LaRuSi (space group P4/nmm, #129), germanium substitutional on silicon (Ge(Si)), substitution level 1/8 by r²SCAN+rVV10 -> D(E) averaged from about 0.4 eV below to about 0.4 eV above EF 0.658 states/eV per atom
SiO2 (space group C2221) by DFT (LDA) -> length of lattice vector a 4.912 angstrom, cell parameter along the b axis 8.848 angstrom, unit-cell parameter c 8.141 angstrom; vs experiment: a = 5.034, b = 8.755, c = 8.212 Å (diffraction, on the paper's own axes)
HfN2Ti (space group P4/mmm, #123) by DFT-PBEsol -> enthalpy of formation -1.9 eV atom⁻¹
Se2V (space group P-3m1, #164), isolated sheet, 1 ML by DFT (LDA) -> D(E) averaged from about 0.2 eV below to about 0.2 eV above EF 0.867 states/eV per atom
Fe6Ge2SiSn3 (space group P3m1, #156) by DFT-PBEsol -> V/N 15 Å³/atom
rock-salt BaO (space group Fm-3m), (110) surface, 9.8 Å film by DFT-PBE -> CBM depth below vacuum 1.3 eV; vs experiment: BaO (Fm-3m): electron affinity 0.57 eV
(010) MgO2Zn surface (space group C2/m, #12), 6.0 Å thick film by hybrid DFT (HSE06) -> calculated energy gap 2.6 eV; vs experiment: Mg0.5Zn0.5O (alloy): band gap 4.5 eV (film)
Cd2HgS2Te (space group P3m1), (11-20) surface, 4.3 Å film by HSE03 -> CBM depth below vacuum 3.5 eV
MnS (space group I-4m2, #119) by DFT-PBE -> largest on-site spin moment 3.840 μ_B; vs experiment: MnS (α, Fm-3m): ordered moment 5 μB (for Mn, low temperature, neutron diffraction)
NbWSe3Te (space group P3m1), Ta substituting for Nb, 1 in 4 by rev-vdW-DF2 (remark: doubtful: the cells may differ in a second way, such as a distortion that only some of them made, so their differences needn't come from the stated change) -> D(E) averaged from about 0.4 eV below to about 0.4 eV above EF 0.485 states/eV per atom
InGa2N3 (space group Cmc21), (100) surface, 9.9 Å film by revPBE+D3(BJ) -> calculated minimum direct energy gap 1.368 eV
Al3BiO6 (space group R3, #146), germanium substitutional on bismuth (Ge(Bi)), substitution level 1/4 by PBEsol+D3 -> total spin magnetic moment of the cell 1 μ_B, largest on-site spin moment 0.281 μ_B
(11-20) IrRu surface (space group R-3m, #166), 6.7 Å thick film by DFT (LDA) (remark: doubtful: it includes the strain energy of another functional's geometry) -> surface energy σ 3.8 J/m2
layered hexagonal AlN (space group P63/mmc), neutral Al interstitial, 48-atom cell, N-rich by MACE-MPA-0 (machine-learned potential) (remark: doubtful) -> ΔEf 6.9 eV
GeSi (space group Imm2, #44), sulfur substitutional on germanium (S(Ge)), substitution level 1/16 by MACE-MPA-0 (machine-learned potential) -> ΔE_sub 0.3 eV
InN4ScY2 (space group R3m, #160), neutral scandium vacancy (V(Sc)), biaxial ε∥ = -3.6% on (0001), 32 atoms/cell by DFT-PBEsol (remark: doubtful: the moment doesn't fit the electron count, so bands are partly filled on this k-mesh) -> total spin magnetic moment of the cell 2.12 μ_B, largest on-site spin moment 0.384 μ_B
As5Ga4In (space group Cm, #8) by optB88-vdW -> calculated E_LUMO − E_HOMO 0.000 eV
δ′-NTi2 by DFT-PBE -> D(E) averaged from about 0.2 eV below to about 0.2 eV above EF 0.415 states/eV per atom
CrH2InO4 (space group Pm, #6), neutral native hydrogen interstitial (H(i)), 32 atoms/cell by DFT-PBE -> largest displacement magnitude among host-lattice atoms 0.214 angstrom
AlGaIn2N4 (space group I-4, #82), neutral antisite aluminum on the indium sublattice (Al(In)) (site 2 of 2), 32 atoms per supercell, pure elements as reference by SevenNet-0 (machine-learned potential) -> ΔEf -2.6 eV
NbS2 (space group P63/mmc), sheet, 3 layers by DFT-PBEsol -> D(E) averaged from about 0.2 eV below to about 0.2 eV above EF 0.828 states/eV per atom
GaInSe2 (space group P63mc, #186) by DFT (LDA) -> direction-averaged hole mass mh (harmonic mean) 0.121 mₑ
ScInN2 (space group P4/mmm) by PET-OMAD-S (machine-learned potential) -> Voigt–Reuss–Hill shear modulus 116.4 GPa, Hill-averaged Young's modulus 287.8 GPa, enthalpy of mixing ΔH_mix from the Fm-3m end members InN and ScN 81.27 meV/atom, VRH Poisson's ratio 0.236, longitudinal wave velocity of the polycrystalline aggregate 7.177 km/s, aggregate shear-wave velocity VS 4.218 km/s
B1 MgSe by DFT (LDA) -> direction-averaged hole mass mh (harmonic mean) 0.341 mₑ, Voigt–Reuss–Hill shear modulus 47.42 GPa, Hill-averaged Young's modulus 115.9 GPa, elastic stiffness constant C11 136.3 GPa, elastic stiffness constant C12 36.13 GPa, elastic stiffness constant C44 45.74 GPa
CCaFKO3, (11-20)-oriented slab, approximately 8 Å thick, with Se on the outermost O sites by DFT-PBEsol -> IP 5.1 eV
CuMnSb (space group I-4m2, #119), cadmium substitutional on antimony (Cd(Sb)), substitution level 1/8 by DFT-PBEsol -> D(E) averaged from about 0.4 eV below to about 0.4 eV above EF 0.419 states/eV per atom, total spin magnetic moment of the cell 0.079 μ_B, largest on-site spin moment 3.816 μ_B
(10-10) D019 Co3Mo surface, 13.3 Å thick film by RPBE -> D(E) averaged from about 0.2 eV below to about 0.2 eV above EF 0.819 states/eV per atom, spin polarisation in the vicinity of the Fermi level -30.43 %, largest on-site spin moment 1.523 μ_B
SSeW (space group Cm, #8), isolated sheet, 3-layer-thick film by revPBE (remark: doubtful) -> IP 4.9 eV
NiW2 (space group I4/mmm, #139) by RPBE -> V/N 15 Å³/atom
Sn2GeSi (space group Pmm2), Sb substituting for Ge, 12.5% Sb by DFT-PBEsol -> D(E) averaged from about 0.4 eV below to about 0.4 eV above EF 0.146 states/eV per atom
Bi2O2Se (space group I4/mmm, #139), neutral bismuth vacancy (V(Bi)), 25 atoms/cell by DFT-PBEsol (remark: doubtful: the moment doesn't fit the electron count, so bands are partly filled on this k-mesh) -> total spin magnetic moment of the cell 1.37 μ_B, largest on-site spin moment 0.143 μ_B
rokühnite (Cl2FeH4O2), neutral oxygen vacancy (V(O)), 36 atoms per supercell, pure elements as reference by DFT (r2SCAN) (remark: doubtful: it includes the strain energy of another functional's geometry) -> ΔEf 2.5 eV